DFT results

Nb4MoMn(210) surface [P4/mmm, tetragonal], spin-unpolarized by r²SCAN -> workfunction 3.93 eV
yttrium monoxide(10-14) surface [R-3m, rhombohedral] by r²SCAN -> workfunction 3.78 eV
ZrPdSb(210) surface [Pnma, orthorhombic] by GGA-PBEsol -> workfunction 4.21 eV
cobalt distannide(332) surface [I4/mcm, tetragonal] by r²SCAN -> workfunction 4.42 eV
TlNbSe2(0001) surface [P-6m2, hexagonal] by r²SCAN -> workfunction 2.83 eV
Hf2Zn(107) surface [I4/mmm, tetragonal] by r2SCAN+rVV10 -> workfunction 4.02 eV
HfMoAl6 [P4/mmm], (113) surface by r²SCAN -> workfunction 4.20 eV
Ti2Pd2Au(100) surface [Cmcm, orthorhombic] by GGA-PBEsol -> workfunction 5.00 eV
barium hexaboride(100) surface [Pm-3m, cubic] by r²SCAN -> workfunction 2.40 eV; vs measured: work function 3.4 eV ((100) face, 300 K, field-emission retarding potential)
Zr2O(01-12) surface [P-3m1, trigonal] by r²SCAN -> workfunction 3.16 eV
Hf2MoAl3(11-20) surface [P63/mmc, hexagonal] by r²SCAN -> workfunction 4.20 eV
Ti6AuIn(321) surface [Pm-3, cubic] by GGA-PBEsol -> workfunction 3.78 eV